* cristobalite-type BPO4 (I-4): AM05 minimum optical phonon frequency ω_min at the Γ point (imaginary modes negative) 217.1 cm^-1
* IrCo3 (P-6m2, #187): DFT-PBE density of states N(E) averaged over approximately EF ± 0.2 eV 1.198 states/eV per atom, average electron speed at the Fermi level 2.752 10⁵ m/s, spin polarization near the Fermi level -18.41 %, largest on-site spin moment 1.717 μB
* LuSbPNF2 (Pm), +1.6% biaxial strain in the (010) plane: DFT-PBE strain-induced change in total energy 3.417 meV atom⁻¹, mean in-plane normal stress in the tension-positive convention 2.038 GPa
* TaRuS4 (P2_1/c, #14): MACE-MPA-0 (machine-learned potential) minimum optical phonon frequency ω_min at the Γ point (imaginary modes negative) -79.82 cm^-1
* Si5C3Ge2 (Imm2, #44): GFN1-xTB (tight binding) (remark: doubtful: it relaxed to a cell whose proportions differ from the given one's by over 8%) volume per atom 15.0 Å³/atom
* MgB2TiO6 (R-3, #148): DFT-PBE heat of formation -2.63 eV atom⁻¹
* cubic BaTiO3 (Pm-3m), +3% biaxial strain in the (001) plane: MACE-MPA-0 (machine-learned potential) volume per atom 13.6 Å³/atom; vs measured: unstrained BaTiO3 (Pm-3m): volume = 13.14 Å³/atom (298 K, diffraction)
* WS3 (P6/mmm): PET-MAD-S 1.6 (machine-learned potential) Hill-averaged shear modulus GH 39.69 GPa, Young's modulus (Voigt–Reuss–Hill average) 102.9 GPa, c11 167.4 GPa, c12 44.68 GPa, c13 34.66 GPa, c33 196.8 GPa
* Ga3P2As (P3m1, #156), cell parameters taken from Al3P2As: GW (G₀W₀@PBE) computed Eg^dir 2.099 eV
* Cd3MgZnSeTe4 (C222): rSCAN electron effective mass m* 0.12 m_0
* Zr3TaTi4Si8 (Pmm2, #25): DFT-r2SCAN density of states N(E) averaged over approximately EF ± 0.4 eV 0.511 states/eV per atom
* Li2ZnO2 (P21/c): PW91 electron effective mass m* 0.49 m_0
* Bi4Te2Se (R-3m): GFN1-xTB (tight binding) minimum optical phonon frequency ω_min at the Γ point (imaginary modes negative) 33.31 cm^-1
* matlockite-type PbFBr: PBE+D3(BJ) volume per atom 22.6 Å³/atom; vs measured: volume = 22.10 Å³/atom (diffraction)
* Mo2S3Te (P3m1, #156), under uniaxial strain of +1.5% in the [0001] direction: PBE+D3(BJ) minimum optical phonon frequency ω_min at the Γ point (imaginary modes negative) 31.05 cm^-1
* CoZrH3 (Cmcm, #63), ferromagnetic: MS2 (remark: doubtful) net spin moment 0.29 μB/atom